GGA-PBE predicts that Ga2NAs [P3m1, #156] has a cell volume per atom of 17.4 Å^3/atom.
MACE-MPA-0 (machine-learned potential) predicts that PtPbCSn [P3m1, #156] has a G_VRH of 16.69 GPa, an E_VRH of 46.06 GPa, an elastic constant C11 of 85.91 GPa, an elastic constant C12 of 43.79 GPa, an elastic constant C13 of 44.21 GPa and an elastic constant C33 of 155.4 GPa.
GGA-PBEsol predicts that Ca2TiRuO6 (calcium titanium ruthenium oxide) [P4/mmm, #123] has a crystal density of 4.748 g/cm3, a mean nearest-neighbour distance of 2.070 angstrom, a unit cell dimension a of 5.468 angstrom, a unit-cell edge length c of 3.802 angstrom and a ⟨dNN⟩ (Ru site, 6-fold coordination) of 1.933 angstrom.
GGA-PBE predicts that Hg5Se2Te3 [Cm, #8] has a ΔHf of -0.17 eV/atom.
PET-OMAD-S (machine-learned potential) gives TaWAs4 [Cmmm] (remark: without LO-TO splitting) a highest phonon wavenumber at q = 0 (without LO–TO splitting) of 227 cm-1.
r2SCAN+SOC gives Sr3Zr2TiO9 (strontium zirconium titanium oxide) [Cmmm, #65] (under +2.25% shear between [010] and [100]) a theoretical minimum direct band gap of 3.344 eV.
Experiment gives MoN (P63mc) a volume of 10.01 Å³/atom (diffraction). PBE+D3(BJ) predicts that MoN (molybdenum mononitride) [F-43m, #216] has a cell volume per atom of 12.3 Å^3/atom.
GGA-PBEsol predicts that MgCdC12 [P6/mmm] has a unit cell dimension a of 4.311 angstrom, a crystal density of 2.817 g/cm3, a mean nearest-neighbour distance of 1.652 angstrom, a shortest Mg–neighbor distance in the first coordination shell of 2.358 angstrom and a distance from magnesium to the furthest atom in its first coordination sphere of 2.358 angstrom.